Computed values

compound  symmetry  system  method  remark  result  experiment
Ni1 Pt1 Ru2  Pmmm  -  PET-OMAD-S (machine-learned potential)  -  cell volume per atom 13.1 Å³/atom  -
MnP-type PdSi  -  ε$_{biax}$ = -2.4% in the (100) plane  r2SCAN  -  theoretical electronic band gap 0.00 eV  unstrained PdSi (B31, Pnma): band gap = 0 eV (a metal, no gap)
C1 La1 Ni2 P1  Cmcm  -  HSE06  -  DOS within ~0.2 eV of E$_F$ 0.547 states/eV per atom  -
Co1 Li2 S4 Sn1  I$\bar{4}$2m  -  PBEsol  -  arithmetic mean of the Voigt and Reuss shear moduli 17.03 GPa; VRH Young's modulus 45.52 GPa; elastic constant C$_{11}$ 64.06 GPa; elastic constant C$_{12}$ 50.46 GPa; elastic constant C$_{13}$ 34.63 GPa; elastic constant C$_{33}$ 56.08 GPa  -
Hf1 Li1 Ni1  I4mm  -  r²SCAN+rVV10  -  cell volume per atom 14.9 Å³/atom  -
Fe2RuAl3  P4/mmm  -  PBEsol  -  cell volume per atom 12.1 Å³/atom  -
Al3 In1 N4  Pm  ε$_{biax}$ = -1% in the (010) plane  PBEsol on HSE06 bands + SOC  -  orientation-averaged electron mobility at 300 K 616.4 cm² V⁻¹ s⁻¹; electron mobility at 300 K averaged over directions in the strained plane 580.3 cm² V⁻¹ s⁻¹; mobility of electrons along the normal to the strained plane at T = 300 K 688.6 cm² V⁻¹ s⁻¹; direction-averaged hole drift mobility at 300 K 40.99 cm² V⁻¹ s⁻¹; μ$_h$ (strain-plane average, 300 K) 16.58 cm² V⁻¹ s⁻¹; p-type carrier mobility at 300 K, perpendicular to the plane of applied strain 89.80 cm² V⁻¹ s⁻¹  -
LaIrPt  P-6m2  -  GAM  -  DOS within ~0.2 eV of E$_F$ 0.377 states/eV per atom; average Fermi velocity 1.627 10⁵ m/s; arithmetic mean of the Voigt and Reuss shear moduli 34.56 GPa; VRH Young's modulus 92.86 GPa; elastic constant C$_{11}$ 193.5 GPa; elastic constant C$_{12}$ 128.3 GPa  -
Ge2 La1 Mn1 Pd1  I$\bar{4}$m2  -  HSE06  -  cell volume per atom 19.7 Å³/atom  -
As1 Ga2 P1  P3m1  under +1.12% shear between [11$\bar{2}$0] and [1$\bar{1}$00]  PBEsol  without LO-TO splitting  highest Γ-point phonon frequency 372 cm⁻¹  -
Cu3 Nb1 Ta1 Ti3  P4mm  -  r2SCAN  -  lowest ω$_{opt}$(Γ) (< 0 if imaginary) 95.01 cm⁻¹  -
CaTa2O6  P-31m  -  HSE06+BSE  -  lowest direct exciton binding energy 1.000 eV; energy of the first bright exciton 4.418 eV; refractive index n at 589 nm with electron-hole interaction 2.232  -
Au1 C2 Hf4 P1  P$\bar{6}$m2  -  OFR2  -  DOS within ~0.2 eV of E$_F$ 0.400 states/eV per atom  -
WRh2Al  P4/mmm  -  PET-OMAD-S (machine-learned potential)  -  lowest ω$_{opt}$(Γ) (< 0 if imaginary) 131.1 cm⁻¹  -
1T-NbTe$_2$  -  at p = 1 GPa  r²SCAN+D3(BJ)  -  cell volume per atom 26.2 Å³/atom  NbTe2 (C2/m) at ambient pressure: volume = 26.20 Å³/atom (diffraction)
AgMn2InTe4  I-42m  -0.75% biaxial strain in the (001) plane  HSE06  -  theoretical electronic band gap 2.08 eV  -